Q: What does optB88-vdW give for zinc-blende GaN [F-43m] (at 3 GPa)?
A: The electron effective mass is 0.15 m₀.
As measured, GaN (zincblende, F-43m) at ambient pressure has an electron mass of 0.15 m_e (band edge).

Task: estimate the GGA-PBE result for cubic SrTiO3 [No. 221] (+3% axial strain in the [111] direction).
Answer: electron effective mass 0.58 m₀
When SrTiO3 (Pm-3m) is measured, the electron mass is 1.8 mₑ (roughly, a density-of-states mass, at light doping, below 9 K, from the electronic specific heat, on Nb-doped single crystals).

Task: estimate the GGA-PBE result for BiSbSe3 [No. 9] (-1% biaxial strain parallel to (100)).
Answer: electron effective mass 0.24 m₀

Q: What does DFT-LDA give for BeCdZnS3 [P3m1]?
A: The electron effective mass is 0.18 m₀.

Q: What does GGA-PBE give for ScInO3 [No. 167]?
A: The electron effective mass is 0.34 m₀.

Q: What does GGA-PBEsol give for ScYGaN3 [No. 8]?
A: The electron effective mass is 0.31 m₀.

Task: estimate the DFT-LDA result for ordered Ge0.2Si0.8 [No. 160] (+3% axial strain along [0001] at fixed cross-section).
Answer: electron effective mass 0.27 m₀

Q: What does GGA-PBE give for ordered Na0.75Li0.25S [No. 164]?
A: The electron effective mass is 0.60 m₀.

Task: estimate the GGA-PBE result for In2Ga3AlN6 [No. 8] (under biaxial strain of +2.4% in the (100) plane, other dimensions fixed).
Answer: electron effective mass 0.10 m₀

Task: estimate the GGA-PBE result for ScNbO4 [No. 65] (shear strain of +6.75% between the [001] and [100] directions).
Answer: electron effective mass 0.89 m₀

Q: What does SCAN give for Mg2PBr [No. 156]?
A: The electron effective mass is 0.24 m₀.

Task: estimate the DFT-LDA result for In3Al2P4Sb [No. 8].
Answer: electron effective mass 0.09 m₀

Task: estimate the GGA-PBE result for Li2SbNbO6 [No. 148] (+1% axial strain in the [11-20] direction) (remark: doubtful).
Answer: electron effective mass 0.69 m₀

Q: What does GGA-PBEsol give for In4TeSeS2 [No. 6]?
A: The electron effective mass is 0.26 m₀.

Task: estimate the GGA-PBEsol result for ZnS [No. 156].
Answer: electron effective mass 0.17 m₀
In the lab, ZnS (hexagonal (C6v)) shows an electron mass of 0.28 m_e (single crystal).

Task: estimate the GGA-PBEsol result for ScGaO3 [No. 155].
Answer: electron effective mass 0.41 m₀